Calculated properties

r2SCAN with HSE06 band edges predicts that Mn on V's site in AlV3O9 [C2/c] (site 4e at 0 0.49 0.25) (remark: further charges may be stable) has a zero phonon line (electron capture at charge +1) of 2.56 eV, a relaxation energy (electron capture at charge +1) of 0.64 eV, a mean phonon energy (electron capture at charge +1) of 97 meV, an emission peak if radiative (electron capture at charge +1) of 1.92 eV and an emission width at 300 K (electron capture at charge +1) of 0.60 eV. DFT-r2SCAN predicts that a random alloy of Zn0.75Mn0.25S [F-43m] has a net spin moment of 0.00 μB/atom and a volume above Vegard's law of 0.3 %. DFT-r2SCAN gives orthorhombic V6Mo5Pt [Immm, orthorhombic] a field gradient Vzz (Pt) of 3.86 ×10²¹ V/m² and a field gradient's asymmetry (Pt) of 0.28. DFT-r2SCAN gives the 193Ir Mössbauer resonance in trigonal TlAlIrO6 [P-31c, trigonal] a quadrupole splitting (Ir) of 0.83 mm/s, a field gradient Vzz (Ir) of 5.39 ×10²¹ V/m² and a field gradient's asymmetry (Ir) of 0.16. DFT-r2SCAN gives tetragonal Nb2AuSn [P4/mmm, tetragonal] a quadrupole coupling size (Au) of 353 MHz and a highest NQR line (Au) of 176 MHz. DFT-r2SCAN gives Ba2Au3ZnGa4 [P-4m2] an elastic constant (C12) of 30.6 GPa and an elastic constant (C44) of 14.8 GPa. HSE06 with spin–orbit coupling predicts that n-type carriers in monoclinic Ba3Ga2Sb4 [C2/m, monoclinic] has a Seebeck coefficient at 900 K (doping 1e+18 per cm³) of 0 μV/K, a Seebeck coefficient at 900 K (doping 1e+19 per cm³) of -1 μV/K and a Seebeck coefficient at 900 K (doping 1e+20 per cm³) of -8 μV/K. DFT-HSE06 gives monoclinic NaNi(SO4)2 [C2/m, monoclinic] a sizes of the largest moments within atomic spheres (Ni) of 2.20 μB and a sizes of the largest moments within atomic spheres (O) of 0.12 μB. DFT-r2SCAN gives CrNiB [C2/m] (remark: The state that began with all its spins parallel has lost its moments, and lies 127 meV per spin above this order in r2SCAN, which is far less than parallel spins do in the model. So its spins don't follow the model, and none of these values can be relied on) a slowest magnon speed of 34 km/s. DFT-r2SCAN gives cubic Mg4Rh7As6 [Im-3m, cubic] a permittivity at 633 nm (ε1) of -0.84. DFT-r2SCAN predicts that hexagonal Zr3IrAu2Zn3 [P-62m, hexagonal] has a quadrupole coupling size (Ir) of 726 MHz, a highest NQR line (Ir) of 363 MHz, a field gradient Vzz (Au) of 31.6 ×10²¹ V/m², a field gradient's asymmetry (Au) of 0.00, a quadrupole coupling size (Au) of 418 MHz and a highest NQR line (Au) of 209 MHz. DFT-r2SCAN gives orthorhombic Sr2AuGeSi2 [Fmmm, orthorhombic] a field gradient's asymmetry (Si) of 0.25. GW (G₀W₀@r2SCAN) gives orthorhombic Ca2VO4 [Pbam, orthorhombic] a distance between the two spins' conduction bottoms of 0.51 eV. DFT-r2SCAN gives trigonal Cs2PdIrO6 [P-3m1, trigonal] a quadrupole coupling size (Ir) of 48.2 MHz and a highest NQR line (Ir) of 24.1 MHz. GW (G₀W₀@r2SCAN) predicts that orthorhombic BaCu3InS4 [Ama2, orthorhombic] has a calculated band gap of 1.98 eV. Experimentally, it has a band gap of 2.02 eV (UV-vis diffuse reflectance). DFT-r2SCAN predicts that tetragonal CoPd3Cu2 [P4/mmm, tetragonal] has a plasma frequency of 4.43 eV, a rms Fermi velocity of 4.15 ×10⁵ m/s, a resistivity times mean free path of 12.3 ×10⁻¹⁶ Ω m², a lowest plasma frequency of 2.79 eV, a highest plasma frequency of 5.06 eV and a resistivity times mean free path along best axis of 9.57 ×10⁻¹⁶ Ω m². r2SCAN with HSE06 band edges gives the Ti self-interstitial (Ti_i) in monoclinic Ga4TiO8 [C2/m, monoclinic] (remark: further charges may be stable) an emission width at 300 K (hole capture at charge +3) of 0.64 eV. DFT-HSE06 predicts that monoclinic Ba3PS [P21/m, monoclinic] has a calculated band gap of 0.78 eV. MS2 gives Heusler Rh2CuSn [Fm-3m, cubic] a formation energy of -0.38 eV/atom. DFT-r2SCAN predicts that hexagonal MgIrB [P-6m2, hexagonal] has a quadrupole coupling size (Ir) of 196 MHz and a highest NQR line (Ir) of 97.8 MHz. DFT-r2SCAN gives NpN [Fm-3m] a cohesive energy of 6.15 eV/atom, a states at Fermi level of 0.61 per eV per atom, an unenhanced Sommerfeld coefficient of 2.86 mJ/(mol K²) and a density of 13.43 g/cm³. Experiment gives it a density of 14.19 g/cm³ (cubic). DFT-r2SCAN predicts that monoclinic La2GaAl [P21/m, monoclinic] has a quadrupole coupling size (Al) of 3.05 MHz and a highest NQR line (Al) of 0.856 MHz. HSE06 with spin–orbit coupling predicts that the In0.3125Al0.5Ga0.1875N/Ga0.5625Al0.4375N interface grown on GaN(10−10) (remark: this method failed a lab check: barrier for holes) has a hole barrier from the first layer into the second of 0.205 eV. HSE06 with spin–orbit coupling predicts that n-type carriers in orthorhombic cesium pentafluorotellurate(IV) [Pnma, orthorhombic] has a Seebeck coefficient at 300 K (doping 1e+21 per cm³) of -33 μV/K. DFT-r2SCAN predicts that tetragonal Sr2AuZn4Ga3 [P-4m2, tetragonal] has a quadrupole coupling size (Au) of 163 MHz and a highest NQR line (Au) of 81.5 MHz. DFT-r2SCAN predicts that trigonal IrPd7Pt4 [P-3m1, trigonal] has a field gradient Vzz (Ir) of 5.50 ×10²¹ V/m², a field gradient's asymmetry (Ir) of 0.00, a quadrupole coupling size (Ir) of 109 MHz and a highest NQR line (Ir) of 54.3 MHz. DFT-r2SCAN predicts that a-Co73Hf13Mo8B6 (remark: a learned potential made the glass; the density missed its lab check) has a mean coordination by solid-angle shells of 12.300 and a mean bond length by solid-angle shells of 2.586 Å. DFT-r2SCAN predicts that cubic VNi2Zn [Fm-3m, cubic] (remark: elastically unstable) has an elastic constant (C11) of 188 GPa, an elastic constant (C12) of 194 GPa and an elastic constant (C44) of 124 GPa. r2SCAN+rVV10 with HSE06 band edges gives a vertical PbI2/BiBrTe heterostructure of monolayers an electron barrier from the lower sheet into the upper of 0.280 eV. DFT-r2SCAN gives monoclinic YPd2F8 [C2/m, monoclinic] a Curie Weiss temperature of 91 K, a magnon bandwidth of 375 meV and a fastest magnon speed of 41 km/s. r2SCAN with spin–orbit coupling predicts that holes in GaSnSbO6 [P-31c] (remark: The holes are so heavy that they may hop rather than move in bands, which the calculation assumes) has a highest power factor over relaxation time (300 K) of 40 ×10¹⁰ W/(m K² s), a highest power factor over relaxation time (600 K) of 49 ×10¹⁰ W/(m K² s) and a highest power factor over relaxation time (900 K) of 52 ×10¹⁰ W/(m K² s). DFT-r2SCAN gives Ni2Pd2Zn3 [R-3m] a field gradient Vzz (Ni) of 0.07 ×10²¹ V/m², a field gradient's asymmetry (Ni) of 0.00, a quadrupole coupling size (Ni) of 0.291 MHz and a highest NQR line (Ni) of 0.146 MHz.